Task: estimate the AM05 result for L10 FeNi [P4/mmm].
Answer: V/N 10.7 Å3/atom
In the lab, FeNi (P4/mmm) shows a volume of 11.49 Å³/atom (diffraction).

Task: estimate the PET-OMat-S (machine-learned potential) result for a CuPt-ordered In0.5Ga0.5As(11-20) slab [R3m] (4.2 Å slab).
Answer: surface energy σ 0.38 J/m2

Task: estimate the LDA result for the (110) surface of Nb3NiZn [I4mm] (9.3 Å film) (remark: doubtful: it includes the strain energy of another functional's geometry).
Answer: surface energy σ 2.35 J/m2

Task: estimate the GGA-PBEsol result for a neutral tungsten-site vacancy (V_{W}) in WCr2Si6 [C222] (36-atom cell, chemical potentials of the pure elements).
Answer: energy of formation 2.57 eV